Computed values

Calculations on Ru7Cu (space group Cmm2) with DFT (PBEsol) yield a volume per atom of 13 A^3/atom. Calculations on InAl3SbAs3 (space group P3m1) (+3% isotropic strain within the (10-10) plane) with r²SCAN+SOC yield a volume per atom of 27 A^3/atom. Calculations on CaSnSe3 (space group Pnma) with r²SCAN+D3(BJ) yield a volume per atom of 25 A^3/atom. With mBEEF, we obtain for Hf3Pt3Ge2C (space group I-4m2) a volume per atom of 18 A^3/atom. With DFT (PBEsol), we obtain for Cu2MnSiS3Te (space group Cm) (remark: not the ground state) a volume per atom of 20 A^3/atom. Calculations on tetradymite-type Sb2SeTe2 (space group R-3m) (at p = 2 GPa) with rVV10 yield a volume per atom of 31 A^3/atom. In experiments on Sb2SeTe2 (R-3m) at ambient pressure, the volume is 30.32 Å³/atom (302 K, diffraction). With DFT (r2SCAN), we obtain for SnSe2 (space group I-42d) (-3% uniaxial strain along [110]) a volume per atom of 32 A^3/atom. As measured, unstrained SnSe2 (P-3m1) has a volume of 25.64 Å³/atom (diffraction). With DFT (PBEsol), we obtain for Mg2ZnCdPt2O8 (space group Imm2) a volume per atom of 12 A^3/atom.